crystal	symmetry	system	theory	remark	result	experimental value
MgCu6Al	No. 187	Hg dopant on an Al site (Hg_Al), 1 of 6 replaced	DFT (PBEsol)	-	substitution energy 1.14 eV	-
theta-TaN	No. 187	Cd dopant on a Ta site (Cd_Ta), 1 of 18 replaced	r2SCAN+SOC	-	density of states within about 0.4 eV of the Fermi level 0.177 states/eV per atom	-
Mg2PdO4	No. 65	Ir dopant on a Pd site (Ir_Pd), 1 of 4 replaced	DFT (r2SCAN)	-	substitution energy -0.23 eV	-
W3Mo3RuIr	No. 146	Pt dopant on an Ir site (Pt_Ir), 1 of 4 replaced	DFT (r2SCAN)	-	substitution energy 0.16 eV	-
HfSnSSe3	No. 6	2D sheet, 2-layer slab	HSE06+D3(BJ)	-	ionization potential 6.52 eV	-
scheelite-type CaMoO4(001) slab	-	8.5-Å-thick slab	hybrid DFT (HSE06)	-	ionization potential 8.53 eV	-
Ti5Mo3N4	Pmm2	W substituting for Mo (site 1 of 3), 1 in 6	DFT (r2SCAN)	-	lattice constant a 4.157 Å; lattice constant b 4.269 Å; lattice constant c 8.255 Å; mean distance from the doped site to its 3 nearest neighbours 2.088 Å; change in volume per atom -0.377 %	-
CaNiN	No. 131	Cu dopant on a Ni site (Cu_Ni), 1 of 8 replaced	hybrid DFT (HSE06)	-	density of states within about 0.4 eV of the Fermi level 0.013 states/eV per atom; largest spin moment on one atom 0.870 μB	-
Cs2LiCrBr6(10-10) slab	No. 164	12.9-Å-thick slab	SevenNet-0 (machine-learned potential)	-	surface energy 0.05 J/m2	-
M-YTaO4	-	-	hybrid DFT (HSE06)	-	theoretical band gap 5.74 eV	band gap = 5.0 eV (transmittance)
SrZn2AlSi(100) slab	No. 107	8.5-Å-thick slab	DFT-LDA	-	work function 3.23 eV	-
monoclinic Ga2S3	Cc	Te substituting for Ga (site 1 of 2), 1 in 24	DFT (PBEsol)	-	substitution energy 3.19 eV	-
Ca3Pt6PdB2	No. 12	neutral Ca monovacancy (V_Ca) (20-fold site), supercell size: 36 atoms, reference: pure elements	hybrid DFT (HSE06)	doubtful: it includes the strain energy of another functional's geometry	formation energy 2.97 eV	-
Ti6TeSe	No. 200	-	LDA+SOC	doubtful: it includes the strain energy of another functional's geometry	formation energy -0.44 eV/atom	-
Cd2HgZn3Se6	No. 156	-	PET-OMat-S (machine-learned potential)	-	elastic constant C44 16.73 GPa; Poisson's ratio (Hill average) 0.326	-
Sr4N2BrI	No. 166	neutral Sr monovacancy (V_Sr) (site 1 of 2), 32-atom supercell	r2SCAN+D4	-	net spin moment of the cell 2 μB; largest spin moment on one atom 0.614 μB	-
Ca4MgAg5	No. 123	Sr dopant on a Ca site (Sr_Ca) (8-fold site), 1 of 16 replaced	DFT (r2SCAN)	-	substitution energy 0.19 eV	-
Ag2Te2Se	No. 2	neutral H in an interstitial position (H_i), supercell size: 30 atoms, reference: pure elements	optB88-vdW	doubtful: it includes the strain energy of another functional's geometry	formation energy 0.59 eV	-
Ca3Mg2Ga4	No. 12	-	DFT (PBEsol)	-	density of states within about 0.2 eV of the Fermi level 0.473 states/eV per atom; shear modulus (Hill average) 22.74 GPa; Young's modulus (Hill average) 56.64 GPa; Poisson's ratio (Hill average) 0.246; longitudinal speed of sound in a polycrystal 4.359 km/s; transverse speed of sound in a polycrystal 2.531 km/s	-
Hf3PtCu2Zn3	No. 157	neutral C in an interstitial position (C_i), 27-atom supercell	r2SCAN-L	-	density of states within about 0.4 eV of the Fermi level 0.603 states/eV per atom	-
MgPdGa(10-10) slab	No. 189	14.9-Å-thick slab	hybrid DFT (HSE06)	-	theoretical band gap 0.00 eV	-
CdZnSi2As4	No. 82	-	DFT (PBEsol)	doubtful	mean electronic relative permittivity 13.57; long-wavelength refractive index (mean over directions) 3.684	-
Mn6CN2	P-31m	S substituting for N, 1 in 6	hybrid DFT (HSE06)	-	density of states within about 0.4 eV of the Fermi level 0.335 states/eV per atom; spin polarisation near the Fermi level -26.71 %; net spin moment of the cell 56 μB; largest spin moment on one atom 3.194 μB	-
Fe5Rh(100) slab	No. 12	8.6-Å-thick slab	MACE-MPA-0 (machine-learned potential)	-	surface energy 2.42 J/m2	-